TPSS gives PbSiSnGe (space group No. 6) (2 + 2 superlattice) (remark: doubtful: it includes the strain energy of another functional's geometry) a formation energy of 0.28 eV/atom.
PW91 predicts that RuPtIr2Co2 (space group No. 6) (1 + 1 superlattice) has a density of states within about 0.4 eV of the Fermi level of 1.204 states/eV per atom, a spin polarisation near the Fermi level of -10.03 % and a largest spin moment on one atom of 1.483 μB.
PBEsol predicts that Y2HfTiC8 (space group Pmmm) (1 + 1 superlattice) has a density of 7.134 g/cm³, a mean distance to the nearest neighbour of 1.867 Å, a lattice constant a of 3.525 Å, a lattice constant b of 5.403 Å, a lattice constant c of 6.113 Å and a mean distance from Hf to its 12 nearest neighbours of 2.357 Å.
LDA predicts that a two-dimensional crystal of Bi2Se2Te (two layers, parallel, Se over Bi) has a computed smallest direct gap of 0.763 eV.
SevenNet-0+D3(BJ) (machine-learned potential) gives CaMgCd2Cl8 (space group No. 10) (1 + 1 superlattice) a volume of 24.9 Å³/atom.
PET-MAD-S 1.6+D3(BJ) (machine-learned potential) predicts that Sb2SSeI2 (space group No. 31) has a formation energy of -0.51 eV/atom.
PET-OMat-S (machine-learned potential) gives NiCuAl (space group No. 156) a formation energy of -0.15 eV/atom.
r²SCAN predicts that delafossite ScAgO2 (space group R-3m) has a density of 5.532 g/cm³, a mean distance to the nearest neighbour of 2.086 Å, a lattice constant a of 3.213 Å, a lattice constant c of 18.62 Å and a mean distance from Sc to its 6 nearest neighbours of 2.121 Å. As measured, it has a = 3.211, c = 18.538 Å (3-layer polytype, powder).
r²SCAN+D3(BJ) predicts that ordered Mo0.5W0.5SSe0.75Te0.25 (space group No. 6) (2 + 2 superlattice) has a mean distance from Mo to its 6 nearest neighbours of 2.489 Å and a mean distance from W to its 6 nearest neighbours of 2.494 Å.
PBEsol+D3 predicts that ordered InP0.5Sb0.5 (space group No. 115) has a formation energy of -0.08 eV/atom.
MACE-MPA-0 (machine-learned potential) predicts that MgZnCd2O4 (space group Cm) (1 + 1 superlattice) has a volume of 14.5 Å³/atom.
PBEsol predicts that ordered K0.5Na0.5HO (space group No. 6) has a volume of 13.2 Å³/atom.
PBE+D3(BJ) predicts that ZrBr2Cl2 (space group No. 2) (1 + 1 superlattice) has a computed band gap of 2.91 eV.
PBE predicts that PbGeSn2S2Se2 (space group No. 123) (1 + 1 superlattice) has a volume of 25.9 Å³/atom.
PBE gives FeCoNi (space group P3m1) a density of states within about 0.4 eV of the Fermi level of 1.205 states/eV per atom, a spin polarisation near the Fermi level of -59.62 % and a largest spin moment on one atom of 2.495 μB.
PBE gives AlInGaP2As (space group Pmm2) (1 + 1 superlattice) a transverse speed of sound in a polycrystal of 3.086 km/s and an elastic Debye temperature of 356.4 K.
LDA gives a sheet of InTe an electron affinity of 3.96 eV.
rev-vdW-DF2 gives MoVTeSSe2 (space group P3m1) (2 + 2 superlattice) a formation energy of -0.65 eV/atom.
BLYP predicts that Mo2P2O (space group R-3m) has a volume of 19.4 Å³/atom.
PBE+D2 gives a two-dimensional crystal of BN (two layers, parallel, N over B) a binding energy of the two layers of 0.422 J/m².
WC predicts that PdPtGeSi (space group No. 6) (1 + 1 superlattice) has a computed band gap of 0.00 eV.
r²SCAN gives TaNbAsP (space group Pmm2) (1 + 1 superlattice) a density of states within about 0.4 eV of the Fermi level of 0.214 states/eV per atom.
PBEsol predicts that TiCoSi (space group Pnma) has a density of states within about 0.4 eV of the Fermi level of 0.767 states/eV per atom.
PBEsol predicts that NaAgTe (space group No. 129) has a bulk modulus of 33 GPa.